{"compound": "CrTiAs", "space_group": "P-62m", "method": "r²SCAN", "net magnetization [μB per atom]": 0.70}
{"compound": "Sb2SeS2", "space_group": "Pnma", "measured": "Sb2SeS2 (alloy, Pnma): band gap = 1.42 eV (film, optical transmission)", "method": "HSE06", "computed Eg (direct) [eV]": 0.84}
{"compound": "Ti2CrRh", "space_group": "P4/mmm", "method": "r²SCAN", "modulus of rigidity [GPa]": 89, "Young's modulus [GPa]": 228}
{"compound": "Ga3Fe3Mn2", "space_group": "C2/m", "method": "r²SCAN", "cell volume per atom [Å3/atom]": 13.1}
{"compound": "BeSiP2", "space_group": "I-42d", "system": "(110) surface", "method": "r²SCAN", "ionization energy [eV]": 5.84}
{"compound": "TlGe3SbTe5", "space_group": "Cm", "method": "r2SCAN+rVV10", "modulus of rigidity [GPa]": 17, "Young's modulus [GPa]": 44}
{"compound": "Ca2Li3SbO6", "space_group": "C2/m", "method": "HSE06", "computed Eg (direct) [eV]": 5.07, "computed electronic band gap Eg with SOC included [eV]": 5.03}
{"compound": "(112) CdAu2Li surface", "space_group": "I-4m2", "method": "r²SCAN", "surface energy γ [J/m2]": 0.79}
{"compound": "NaAsF6", "space_group": "Fm-3m", "method": "HSE06", "computed Eg (direct) [eV]": 8.11}
{"compound": "ordered Mg0.5Zn0.5Te0.5Se0.5", "space_group": "R3m", "method": "r2SCAN+rVV10", "modulus of rigidity [GPa]": 20, "Young's modulus [GPa]": 53}
{"compound": "TlNaO", "space_group": "C2/m", "method": "r²SCAN", "cell volume per atom [Å3/atom]": 19.5}
{"compound": "alpha-AgGaO2", "space_group": "R-3m", "system": "(01-12) surface", "method": "r²SCAN", "ionization energy [eV]": 5.49}
{"compound": "NdPbO", "space_group": "P4/nmm", "method": "r2SCAN+rVV10", "formation energy [eV/atom]": -2.30}
{"compound": "TbCoGa", "space_group": "Pnma", "method": "r²SCAN", "remark": "4f moments left out", "net magnetization [μB per atom]": 0.00}
{"compound": "AlCrF5", "space_group": "Immm", "system": "u: 8.4, double counting: following, bands: r2scan, kelvin: 600", "method": "r2SCAN+DMFT at 600 K with U = 8.4 eV, paramagnetic", "paramagnetic DMFT band gap [eV]": 5.47, "maximum single-axis long-lived local moment of the paramagnetic phase from DMFT [Bohr magnetons]": 3.96, "maximum DMFT instantaneous local moment √⟨m_z²⟩ [Bohr magnetons]": 3.97}
{"compound": "Bi2LaO4Cl", "space_group": "P21/c", "system": "start: HSE06", "measured": "band gap = 2.79 eV (powder, optical absorption edge)", "method": "GW (G0W0@HSE06)", "computed Eg [eV]": 4.06}